First-principles data

Q: What does LDA give for Ag5Cr [Cmmm]?
A: The density of states within about 0.2 eV of the Fermi level is 0.352 states/eV per atom, the spin polarisation near the Fermi level is -12.19 % and the largest spin moment on one atom is 3.970 μB.

Q: What does DSH give for Ga2S2Te [I4_1md] ([100] axis strained uniaxially by +1%)?
A: The theoretical smallest direct gap is 3.570 eV.

Q: What does rVV10 give for MoTiNbO6 [P3m1]?
A: The volume is 12 Å³ per atom.

Q: What does r2SCAN give for HgAg3 [Pm-3m]?
A: The theoretical band gap is 0.0 eV.

Q: What does HISS give for AgCuCd4 [C2/m]?
A: The theoretical band gap is 0.0 eV.

Q: What does B1WC give for chalcopyrite MgSiP2 ([110] axis strained uniaxially by -1.5%)?
A: The theoretical band gap is 2.1 eV.
Measurements on unstrained MgSiP2 (chalcopyrite, I-42d) find a band gap of 2.03 eV (298 K, pseudodirect, E perpendicular to c, photoconductivity).

Task: estimate the evGW0@r2SCAN result for Na2Sb2SeS3 [R-3m] (remark: doubtful: the cell's symmetry or starting geometry may have kept it from a lower structure).
Answer: theoretical band gap 1.5 eV

Q: What does PET-OMAD-S (machine-learned potential) give for SnCuLa3Se7 [P6_3] (+2% biaxial strain parallel to (0001))?
A: The energy relative to the unstrained cell is 4.718 meV/atom and the mean in-plane stress, positive in tension is 1.423 GPa.

Q: What does r2SCAN0 give for C14H10N4O4 [P-1] ([100] axis strained uniaxially by -1.6%)?
A: The theoretical band gap is 5.2 eV.

Q: What does r2SCAN give for Cd3In4 [R-3m]?
A: The density is 7.398 g/cm³, the mean distance to the nearest neighbour is 3.063 Å, the lattice constant a is 4.957 Å, the lattice constant c is 25.20 Å and the mean distance from the Cd site to its 6 nearest neighbours is 3.063 Å.

Q: What does rev-vdW-DF2 give for Se [C222_1] ([100] axis strained uniaxially by -0.5%)?
A: The theoretical smallest direct gap is 1.231 eV.
In experiments on unstrained Se (P3221), the smallest direct gap is 1.95 eV (at an unstated temperature).

Q: What does evGW0@r2SCAN give for SnIBr2 [C2/m] (-3% equibiaxial strain in (001), other strain components zero)?
A: The theoretical smallest direct gap is 4.533 eV.

Q: What does r2SCAN give for CoCuRu [Pmm2]?
A: The density is 10.05 g/cm³, the mean distance to the nearest neighbour is 2.477 Å, the lattice constant a is 2.624 Å, the lattice constant b is 3.692 Å, the lattice constant c is 7.622 Å and the mean distance from the Cu site to its 12 nearest neighbours is 2.582 Å.

Task: estimate the PBEsol result for Ga5AgRu4 [P4/mmm].
Answer: energy of formation -0.3 eV per atom

Q: What does PBEsol+DMFT give for MnCo [P4/mmm] (keeping the IrMn lattice)?
A: The largest lasting moment of a d shell in the paramagnet is 3.303 μB and the largest instantaneous moment of a d shell is 3.526 μB.

Q: What does r2SCAN give for InAu3Sb2 [Cmcm] ([100] axis strained uniaxially by -1%)?
A: The density of states within about 0.4 eV of the Fermi level is 0.357 states/eV per atom, the energy relative to the unstrained cell is 0.280 meV/atom and the uniaxial stress, positive in tension is -0.387 GPa.

Task: estimate the HISS result for InCuCo [I4mm] (pressurized to 8 GPa).
Answer: volume 13 Å³ per atom

Task: estimate the PBEsol result for Zn4Li10O9 [P4_2/nmc] (+1% biaxial strain parallel to (001)).
Answer: hole mass (harmonic mean over directions) 1.714 m_e, energy relative to the unstrained cell 1.090 meV/atom and mean in-plane stress, positive in tension 1.839 GPa

Q: What does PBEsol+DMFT give for Al2Ti6C [Fm-3m]?
A: The largest lasting moment of a d shell in the paramagnet is 0.261 μB, the largest instantaneous moment of a d shell is 1.636 μB and the mass enhancement of the quasiparticles is 1.218.

Q: What does r2SCAN give for Co2Pt5Zr [I4/mmm]?
A: The bulk modulus is 226 GPa.

Q: What does HSE06 give for Al4AgCo2Ir [C2/m] (C2/m atomic arrangement)?
A: The theoretical band gap is 0.0 eV.

Task: estimate the PBEsol result for CoHf4P [P4/mcc].
Answer: volume 17 Å³ per atom

Q: What does LDA give for CoNiW2P4 [P-3m1]?
A: The theoretical band gap is 0.0 eV.

Q: What does r2SCAN give for SnTa4C2Se [P-6m2]?
A: The lattice constant a is 3.344 Å, the lattice constant c is 12.64 Å, the density is 12.83 g/cm³, the mean distance to the nearest neighbour is 2.364 Å, the shortest distance from C to its first shell of neighbours is 2.197 Å and the longest distance from C to its first shell of neighbours is 2.206 Å.